| Crystal | Space group | Case | Theory | Result | expt. |
|---|---|---|---|---|---|
| LaH3 (lanthanum trihydride) | Fm-3m, No. 225 | - | r2SCAN | lattice constant a 5.564 Å; density 5.472 g/cm³; mean distance to the nearest neighbour 2.409 Å | a = 5.6 Å (BiF3 type (D03)), density 5.36 g/cm³ (face-centred cubic) |
| zinc blende indium(III) phosphide | - | at a pressure of 1 GPa | PBEsol | lattice constant a 5.846 Å; density 4.848 g/cm³; mean distance to the nearest neighbour 2.531 Å; shortest distance from P to its first shell of neighbours 2.531 Å; longest distance from P to its first shell of neighbours 2.531 Å; change in volume -1.420 % | InP (cubic, F-43m) at ambient pressure: a = 5.87 Å (single crystal), density 4.79 g/cm³ |
| orthorhombic OsB2 | Pmmn | +2.4% biaxial strain in the (010) plane | PBEsol | lattice constant a 2.931 Å; lattice constant b 4.598 Å; lattice constant c 4.160 Å; density 12.55 g/cm³; mean distance to the nearest neighbour 1.933 Å; shortest distance from Os to its first shell of neighbours 2.196 Å | OsB2 (orthorhombic, Pmmn): a = 4.685, b = 2.873, c = 4.077 Å (powder XRD, on the paper's own axes); unstrained OsB2 (orthorhombic, Pmmn): density 12.83 g/cm³ (theoretical density) |
| NbVN2 | P-6m2 | - | PBEsol | lattice constant a 2.864 Å; lattice constant c 5.307 Å; density 7.570 g/cm³; mean distance to the nearest neighbour 2.097 Å | - |
| theta-TaN | P-6m2 | at 12 GPa | r2SCAN | lattice constant a 2.904 Å; lattice constant c 2.858 Å; density 15.51 g/cm³; mean distance to the nearest neighbour 2.203 Å; shortest distance from Ta to its first shell of neighbours 2.203 Å; longest distance from Ta to its first shell of neighbours 2.203 Å | TaN (δ, WC type, P-6m2) at ambient pressure: a = 2.925, c = 2.876 Å (N-deficient, TaN0.80-TaN0.90); TaN (ε, hexagonal, P-62m) at ambient pressure: density 13800 kg/m³, or 13.8 g/cm³ |
| B2AsSb | P-4m2, No. 115 | +3.6% equibiaxial strain in (001) | PBEsol | lattice constant a 3.658 Å; lattice constant c 4.911 Å; density 5.515 g/cm³; mean distance to the nearest neighbour 2.178 Å; shortest distance from B to its first shell of neighbours 2.152 Å; longest distance from B to its first shell of neighbours 2.257 Å | - |
| CdZnSe2 | P-4m2 | at 2 GPa | PBEsol | lattice constant a 4.079 Å; lattice constant c 5.864 Å; density 5.713 g/cm³; mean distance to the nearest neighbour 2.474 Å; shortest distance from Zn to its first shell of neighbours 2.433 Å; longest distance from Zn to its first shell of neighbours 2.433 Å | - |
| face-centered cubic elemental silver | - | at a pressure of 20 GPa | PBEsol | lattice constant a 3.896 Å; density 12.12 g/cm³; mean distance to the nearest neighbour 2.755 Å; shortest distance from Ag to its first shell of neighbours 2.755 Å; longest distance from Ag to its first shell of neighbours 2.755 Å; change in volume -11.25 % | Ag (Fm-3m) at ambient pressure: density 10.5 g/cm³ (bulk); Ag (fcc, Fm-3m) at ambient pressure: a = 4.09 Å (300 K, derived from recommended density) |
| fluorite-type nickel disilicide | - | - | PBEsol | lattice constant a 5.395 Å; density 4.858 g/cm³; mean distance to the nearest neighbour 2.336 Å; mean distance from Ni to its 8 nearest neighbours 2.336 Å | a = 5.407 Å (bulk), density 4.803 g/cm³ (cubic) |
| Hf2TaC2N | P-3m1 | - | PBEsol | lattice constant a 3.199 Å; lattice constant c 7.797 Å; density 13.84 g/cm³; mean distance to the nearest neighbour 2.250 Å | - |
| RbO3Cl | R3m | - | r2SCAN | lattice constant a 6.066 Å; lattice constant c 8.059 Å; density 3.277 g/cm³; mean distance to the nearest neighbour 1.805 Å | a = 6.089, c = 8.174 Å (298 K, X-ray powder diffraction), density 3.19 g/cm³ (given as specific gravity) |
| cristobalite-type boron arsenate | - | at a pressure of 6 GPa | r2SCAN | lattice constant a 4.288 Å; lattice constant c 6.824 Å; density 3.963 g/cm³; mean distance to the nearest neighbour 1.500 Å; shortest distance from B to its first shell of neighbours 1.462 Å; longest distance from B to its first shell of neighbours 1.462 Å | BAsO4 (I-4) at ambient pressure: density 3.64 g/cm³; BAsO4 (tetragonal, I-4) at ambient pressure: a = 4.467, c = 6.79 Å |
| CsCl-type RuGa | - | at a pressure of 1.5 GPa | PBEsol | lattice constant a 2.983 Å; density 10.69 g/cm³; mean distance to the nearest neighbour 2.583 Å; shortest distance from Ru to its first shell of neighbours 2.583 Å; longest distance from Ru to its first shell of neighbours 2.583 Å; change in volume -0.654 % | RuGa (Pm-3m) at ambient pressure: a = 3.01 Å (diffraction) |
| α-germanium monotelluride | - | - | r2SCAN | lattice constant a 4.187 Å; lattice constant c 11.03 Å; density 5.957 g/cm³; mean distance to the nearest neighbour 2.814 Å; shortest distance from Ge to its first shell of neighbours 2.814 Å; longest distance from Ge to its first shell of neighbours 3.293 Å | a = 4.19, c = 10.6 Å (rhombohedrally distorted NaCl type), density 6.14 g/cm³ |
| ScNi2Si2 | I4/mmm, No. 139 | - | PBEsol | lattice constant a 3.776 Å; lattice constant c 9.516 Å; density 5.348 g/cm³; mean distance to the nearest neighbour 2.382 Å | a = 3.806, c = 9.579 Å (tetragonal) |
| InAl2N3 | I-4m2, No. 119 | -1.5% equibiaxial strain in (001) | PBEsol | lattice constant a 3.185 Å; lattice constant c 14.00 Å; density 4.930 g/cm³; mean distance to the nearest neighbour 1.938 Å; shortest distance from N to its first shell of neighbours 1.898 Å; longest distance from N to its first shell of neighbours 2.126 Å | - |
| GeSiC2 | P-6m2, No. 187 | -1% axial strain in the [1-100] direction | PBE+D3(BJ) | lattice constant a 3.140 Å; lattice constant c 6.670 Å; density 3.611 g/cm³; mean distance to the nearest neighbour 1.815 Å; shortest distance from Ge to its first shell of neighbours 1.816 Å; longest distance from Ge to its first shell of neighbours 1.821 Å | - |
| CdTe | Cmc21 | - | PBEsol | lattice constant a 4.588 Å; lattice constant b 7.937 Å; lattice constant c 7.520 Å; density 5.821 g/cm³; mean distance to the nearest neighbour 2.811 Å; mean distance from Cd to its 4 nearest neighbours 2.812 Å | CdTe (phase not stated): density 5.87 g/cm³ (4 K) |
| wurtzite ZnSe | P63mc | at 1 GPa | PBEsol | lattice constant a 3.960 Å; lattice constant c 6.510 Å; density 5.424 g/cm³; mean distance to the nearest neighbour 2.429 Å; shortest distance from Zn to its first shell of neighbours 2.429 Å; longest distance from Zn to its first shell of neighbours 2.433 Å | ZnSe (hexagonal, P63mc) at ambient pressure: a = 4, c = 6.54 Å; ZnSe (wurtzite, P63mc) at ambient pressure: density 5.266 g/cm³ |
| hcp yttrium | - | - | PBEsol | lattice constant a 3.598 Å; lattice constant c 5.562 Å; density 4.736 g/cm³; mean distance to the nearest neighbour 3.471 Å | a = 3.65, c = 5.741 Å (hcp, 298 K), density 4.472 g/cm³ (293 K) |
| epsilon-HfH2 | I4/mmm | +1.6% biaxial strain in the (001) plane | PBEsol | lattice constant a 3.522 Å; lattice constant c 4.142 Å; density 11.67 g/cm³; mean distance to the nearest neighbour 2.043 Å; shortest distance from H to its first shell of neighbours 2.043 Å; longest distance from H to its first shell of neighbours 2.071 Å | unstrained HfH2 (I4/mmm): a = 3.478, c = 4.361 Å (diffraction); unstrained HfH2 (tetragonal, I4/mmm): density 11.37 g/cm³ (298 K) |
| Co2ZrSi2 | I4/mmm, No. 139 | - | PBEsol | lattice constant a 3.705 Å; lattice constant c 9.584 Å; density 6.698 g/cm³; mean distance to the nearest neighbour 2.350 Å | - |
| ScInN2 | P-4m2, No. 115 | +1% equibiaxial strain in (001) | PBEsol | lattice constant a 3.529 Å; lattice constant c 4.761 Å; density 5.259 g/cm³; mean distance to the nearest neighbour 2.111 Å; shortest distance from In to its first shell of neighbours 2.166 Å; longest distance from In to its first shell of neighbours 2.166 Å | - |
| NaI (sodium iodide) | Fm-3m, No. 225 | - | PBEsol | lattice constant a 6.409 Å; density 3.783 g/cm³; mean distance to the nearest neighbour 3.204 Å; mean distance from I to its 6 nearest neighbours 3.204 Å | a = 6.47 Å, density 3.667 g/cm³ (cubic, 298 K) |
| tetragonal LaC2 | I4/mmm | - | r2SCAN | lattice constant a 3.954 Å; lattice constant c 6.574 Å; density 5.264 g/cm³; mean distance to the nearest neighbour 1.739 Å; shortest distance from C to its first shell of neighbours 1.287 Å; longest distance from C to its first shell of neighbours 1.287 Å | a = 3.934, c = 6.572 Å (CaC2 type, 297 K, neutron diffraction), density 5290 kg/m³ (CaC2 type) |
| rock-salt LaS | Fm-3m | at 0.5 GPa | PBEsol | lattice constant a 5.795 Å; density 5.835 g/cm³; mean distance to the nearest neighbour 2.897 Å; shortest distance from La to its first shell of neighbours 2.897 Å; longest distance from La to its first shell of neighbours 2.897 Å; change in volume -0.529 % | LaS (cubic, Fm-3m) at ambient pressure: density 5.61 g/cm³ (298 K); LaS (fcc, Fm-3m) at ambient pressure: a = 5.852 Å |
| β-cristobalite SiO2 | I-42d | -3% biaxial strain in the (110) plane | r2SCAN | lattice constant a 4.900 Å; lattice constant c 7.105 Å; density 2.341 g/cm³; mean distance to the nearest neighbour 1.611 Å; shortest distance from O to its first shell of neighbours 1.611 Å; longest distance from O to its first shell of neighbours 1.612 Å | unstrained SiO2 (α-tridymite): density 2.27 g/cm³ (298 K); unstrained SiO2 (β-cristobalite, I-42d): a = 5.07, c = 7.17 Å |
| wurtzite magnesium telluride | P63mc, No. 186 | - | PBEsol | lattice constant a 4.562 Å; lattice constant c 7.414 Å; density 3.775 g/cm³; mean distance to the nearest neighbour 2.788 Å | a = 4.53, c = 7.38 Å (wurtzite), density 3.86 g/cm³ (wurtzite, calculated density) |
| O3-NaRhO2 | R-3m | - | PBEsol | lattice constant a 3.122 Å; lattice constant c 15.23 Å; density 6.119 g/cm³; mean distance to the nearest neighbour 2.138 Å | a = 3.097, c = 15.527 Å (diffraction) |
| CsAu (cesium auride) | Pm-3m, No. 221 | - | PBEsol | lattice constant a 4.151 Å; density 7.660 g/cm³; mean distance to the nearest neighbour 3.595 Å; shortest distance from Au to its first shell of neighbours 3.595 Å; longest distance from Au to its first shell of neighbours 3.595 Å | a = 4.263 Å (CsCl type), density 7.065 g/cm³ (CsCl type) |
| rock salt magnesium sulphide | Fm-3m, No. 225 | at a pressure of 5 GPa | PBEsol | lattice constant a 5.082 Å; density 2.853 g/cm³; mean distance to the nearest neighbour 2.541 Å; shortest distance from Mg to its first shell of neighbours 2.541 Å; longest distance from Mg to its first shell of neighbours 2.541 Å; change in volume -5.484 % | MgS (NaCl type, Fm-3m) at ambient pressure: a = 5.191 Å; MgS (cubic, Fm-3m) at ambient pressure: density 2.68 g/cm³ (298 K) |
| B1 strontia | - | - | PBEsol | lattice constant a 5.134 Å; density 5.086 g/cm³; mean distance to the nearest neighbour 2.567 Å; mean distance from O to its 6 nearest neighbours 2.567 Å | a = 5.16 Å (rocksalt, 298 K), density 5.1 g/cm³ (cubic, 298 K) |